Simulation summary

r2SCAN with spin–orbit coupling run on LaTaRh₂Sb₂ (Pmn2₁) finished: magnitude of the valence-band spin splitting = 0.00 meV, VB spin-splitting coefficient α = 0.08 eV Å, CB spin splitting = 9 meV
r2SCAN run on V₃Mo₂Cr₂ (C2/m) finished: electronic density of states at the Fermi level N(E_F) = 0.78 per eV per atom
r2SCAN run on Ca₃CuAl₃Ge₂ (P6̄2m) finished: C11 = 123 GPa, C12 = 34.5 GPa, C13 = 33.1 GPa, C33 = 140 GPa, C44 = 66.5 GPa
r2SCAN run on NbWIr₂ (Pmmm) finished: average volume per atom = 15 A^3/atom
r2SCAN run on La₃Ni₃Ir (Cmcm) finished: imaginary part of the interband dielectric function at 3 eV = 16, imaginary part of the interband dielectric function at 5 eV = 7.2
HSE06 run on CsSbF₄ (Pbam) finished: theoretical direct band gap = 5.84 eV, theoretical band gap with SOC = 5.79 eV, theoretical minimum direct band gap with spin-orbit coupling = 5.79 eV
r2SCAN run on Mn₃Si (Fm3̄m) finished: number of 3d electrons per manganese atom in filled states = 5.9, occupied Mn 3d band center relative to the Fermi level = -2.58 eV, number of 3p electrons per silicon atom in filled states = 3.2, occupied Si 3p band center relative to the Fermi level = -4.72 eV
r2SCAN run on RhSn (P6₃/mmc) finished: K_0 = 147 GPa
r2SCAN run on SmFe4Al8 (I4/mmm) finished: imaginary part of the interband dielectric function at 0.5 eV = 58, imaginary part of the interband dielectric function at 0.75 eV = 36, imaginary part of the interband dielectric function at 1 eV = 31, imaginary part of the interband dielectric function at 1.25 eV = 26, imaginary part of the interband dielectric function at 1.5 eV = 23, imaginary part of the interband dielectric function at 2 eV = 18
r2SCAN+rVV10 run on Sr₅Bi₂Te₂S₆ (P3̄m1) finished: ⟨V_Bader⟩(Sr) = 18.8 Å^3, ⟨V_Bader⟩(Bi) = 25.5 Å^3, ⟨V_Bader⟩(Te) = 41.3 Å^3, ⟨V_Bader⟩(S) = 34.2 Å^3
r2SCAN run on Cu₈Ge₂As (Immm) finished: As quadrupolar coupling constant C_Q (absolute value) = 62.8 MHz, highest-frequency As NQR line = 32.4 MHz
r2SCAN run on Sc₄Rh₇Ge₆ (Im3̄m) finished: heat of formation = -1.0 eV/atom
r2SCAN run on KCuF₆ (C2/m) finished: DOS effective mass m_d* of the conduction band = 5.3 m_e, N_c at 300 K = 3.1e+20 cm^-3, CB1–CB2 separation = 0.17 eV, effective mass of a hole (m*_h) = 4.2 m_e, density of states effective mass of holes = 5.2 m_e, N_v at 300 K = 2.9e+20 cm^-3
r2SCAN+rVV10 shifted to the HSE06 gap run on Cs₃K₂TlBr₆ (C2/m) finished: RI (long-wavelength limit) = 1.71, optical permittivity ε_opt = 2.93, n(589 nm) = 1.75, long-wavelength Δn = 0.007, refractive-index anisotropy at 589 nm = 0.008, Abbe number (ν_d) = 28
HSE06 run on ordered HfSe₁.₅S₀.₅ (P3̄m1) finished: theoretical bandgap = 1.2 eV [measured: HfSe1.5S0.5 (alloy, P-3m1): band gap = 1.35 eV (300 K, optical absorption edge)]
r2SCAN run on LaIrAs (I4₁md) finished: mean Bader charge on lanthanum atoms = 1.65 e, mean Bader charge on iridium atoms = -1.06 e, mean Bader charge on arsenic atoms = -0.59 e